First-principles data

## Mg3Ag2P2S (P4/mmm, #123)
r2SCAN results
a-axis length: 3.883 Å
length of lattice vector c: 9.514 Å
density: 4.429 g/cm^3
avg. NN distance r_NN: 2.636 Å

## ordered In0.25Ga0.75S (P3m1, #156)
HSE06 results
calculated E_gap: 2.1 eV

## W3NbSi8 (P2/m)
PBEsol results
calculated E_gap: 0.0 eV

## Au5Cu3Sn8 (P2/m, #10), +1% uniaxial strain parallel to [001]
PET-MAD-S 1.6 (machine-learned potential) results
strain-induced change in total energy: 0.758 meV/atom
tension-positive uniaxial stress: 1.117 GPa

## Sr2ScNbO6 (C2/c, #15)
PBEsol results
remark: doubtful
electron effective mass m*: 0.74 m_0

## Ag3FeP2O8 (C2/m)
r2SCAN results
largest atomic spin magnetic moment: 4.210 μ_B

## 19H-SiC (P3m1), +3% biaxial strain in the (0001) plane
PET-MAD-S 1.6+D3(BJ) (machine-learned potential) results
strain-induced change in total energy: 30.41 meV/atom
half-trace of the in-plane stress tensor (compression negative): 15.08 GPa

## 1T-palladium ditelluride, -1% uniaxial strain parallel to [1-100]
r2SCAN results
volume per atom: 25 Å3/atom
expt.: unstrained PdTe2 (P-3m1): volume = 23.90 Å³/atom (113 K, diffraction)

## WSiC2 (P3m1, #156)
PET-OMat-S (machine-learned potential) results
bulk modulus: 220 GPa

## rock-salt barium sulfide
PET-OMAD-S (machine-learned potential) results
volume per atom: 32 Å3/atom
expt.: volume = 32.58 Å³/atom (diffraction)

## InAlN2O8 (C2, #5)
PBE results
volume per atom: 12 Å3/atom

## ordered WS1.5Se0.5 (P-3m1, #164), (0001) biaxial strain, ε = +2.4%
r²SCAN+rVV10 results
remark: without LO-TO splitting
maximum zone-center phonon frequency (no LO-TO splitting): 423 cm⁻¹

## InBN2 (R3)
RPBE+D3 results
calculated E_gap: 0.0 eV

## Ti3SiO8 (C2/m, #12)
SevenNet-0 (machine-learned potential) results
volume per atom: 10 Å3/atom

## Ni3Cu3Sn2 (R3m)
PET-OMat-S (machine-learned potential) results
formation energy per atom: 0.0 eV/atom

## CoNiSi4 (P4/mmm, #123), +1.5% uniaxial strain parallel to [001]
AM05 results
average DOS within approximately ±0.2 eV of the Fermi level: 0.187 states/eV per atom
strain-induced change in total energy: 1.226 meV/atom
tension-positive uniaxial stress: 2.135 GPa

## cubic perovskite thallium manganese fluoride, +0.75% uniaxial strain parallel to [001]
LDA results
largest atomic spin magnetic moment: 4.766 μ_B
expt.: unstrained TlMnF3 (Pm-3m): ordered moment = 4.9 μB (for Mn, neutron powder diffraction)

## OsNi2Sn7 (Fmm2, #42)
PBE results
largest atomic spin magnetic moment: 0.000 μ_B

## MgCd3Te4 (Cm), -1.2% biaxial strain in the (010) plane
PBEsol results
volume per atom: 33 Å3/atom

## TaCoCu (Cmcm, #63), under +4.5% shear between [001] and [010]
PBE results
total magnetic moment per atom: 0.2 μB per atom

## Ag2CuAl (P2/m)
LDA results
average DOS within approximately ±0.4 eV of the Fermi level: 0.252 states/eV per atom

## Cs2HfS3 (P21/m, #11), -0.75% uniaxial strain parallel to [001]
PBEsol results
distance from Hf to its farthest first-shell neighbor: 2.701 Å
mean transverse normal strain: 0.196 %

## CuAlGeSe4 (I-4), -2% biaxial strain in the (100) plane
PBEsol results
length of lattice vector c: 10.44 Å
density: 5.108 g/cm^3
avg. NN distance r_NN: 2.395 Å
shortest Ge–neighbor distance in the first coordination shell: 2.390 Å
distance from Ge to its farthest first-shell neighbor: 2.396 Å
strain along the (100) plane normal: 1.979 %
expt.: unstrained CuAlGeSe4 (I-4): a = 5.565, c = 10.682 Å (295 K, powder X-ray diffraction); unstrained CuAlGeSe4 (tetragonal): density = 4.76 g/cm³ (calculated from lattice parameters, X-ray)

## fluorite-type strontium chloride (Fm-3m, #225)
PET-OMAD-S (machine-learned potential) results
volume per atom: 27 Å3/atom
expt.: volume = 28.30 Å³/atom (diffraction)